| crystal | symmetry | system | functional | remark | atomic volume [Å^3/atom] | experiment |
|---|---|---|---|---|---|---|
| In2SbAs | P-4m2 | - | PET-MAD-S 1.6+D3(BJ) (machine-learned potential) | - | 31.1 | - |
| Sc3In2P3N2 | C2/m, no. 12 | - | PET-OMAD-S (machine-learned potential) | - | 16.7 | - |
| molybdenum tungsten selenide Mo2WSe6 | Cm, no. 8 | - | r2SCAN+D3(BJ) | - | 20.5 | - |
| magnesium hafnium titanium nitride Mg2HfTiN4 | P2/m, no. 10 | +0.5% [001] uniaxial strain | PET-OMAD-S (machine-learned potential) | - | 10.4 | - |
| WCo2Ni | P4/mmm | - | PBEsol | - | 11.3 | - |
| ruthenium oxide RuO4 | C2/c, no. 15 | - | MACE-MPA-0+D3(BJ) (machine-learned potential) | - | 15.5 | - |
| yttrium tantalum nitride YTaN2 | P6_3/mmc, no. 194 | - | PBEsol | - | 11.8 | - |
| intermetallic Ti2TaCu3 | Pmmm, no. 47 | - | r2SCAN-L | doubtful: it relaxed to a cell whose proportions differ from the given one's by over 8% | 14.5 | - |
| VAsO5 | P4/nmm, no. 129 | - | vdW-DF2 | - | 13.6 | VAsO5 (P21/c): volume = 11.92 Å³/atom (298 K, diffraction) |
| intermetallic MgHfPd2 | Cmmm, no. 65 | - | HISS | - | 17.6 | - |
| TiMo2 | Cmme | - | r²SCAN | - | 16.0 | - |
| CuAu-ordered GaInSb2 | - | 1/1 superlattice | SOGGA | - | 31.2 | - |